First-principles data

Task: estimate the r²SCAN, at 300 K with vibrations result for YRhB₂O₆ in R3̄, #148.
Answer: phonon-corrected volume V at room temperature from the r2SCAN meta-GGA 10.51 Å^3/atom

Task: estimate the r²SCAN, at 300 K with vibrations result for Mn5Ga2Al in I4/mmm.
Answer: phonon-corrected volume V at room temperature from the r2SCAN meta-GGA 14.36 Å^3/atom

Q: What does r²SCAN, at 300 K with vibrations give for FeTlLiKF₆ in F4̄3m, #216?
A: The phonon-corrected volume V at room temperature from the r2SCAN meta-GGA is 13.91 Å^3/atom.

Task: estimate the r²SCAN, at 300 K with vibrations result for IrOs₁₁Si₁₂ in P1, #1.
Answer: phonon-corrected volume V at room temperature from the r2SCAN meta-GGA 13.55 Å^3/atom

Task: estimate the r²SCAN, at 300 K with vibrations result for La₂O₄ in C2/m, #12.
Answer: phonon-corrected volume V at room temperature from the r2SCAN meta-GGA 15.68 Å^3/atom

Q: What does r²SCAN, at 300 K with vibrations give for WC-type VN in P6̄m2, #187?
A: The phonon-corrected volume V at room temperature from the r2SCAN meta-GGA is 8.56 Å^3/atom.
As measured, VN (Fm-3m) has a volume of 8.82 Å³/atom (293 K, diffraction).

Q: What does r²SCAN+rVV10, at 300 K with vibrations give for ZnLi₄P₂ in I2₁2₁2₁, #24?
A: The phonon-corrected volume V at room temperature from the r2SCAN meta-GGA is 14.64 Å^3/atom.

Q: What does r²SCAN, at 300 K with vibrations give for AlAuO₂ in R3̄m, #166?
A: The phonon-corrected volume V at room temperature from the r2SCAN meta-GGA is 11.25 Å^3/atom.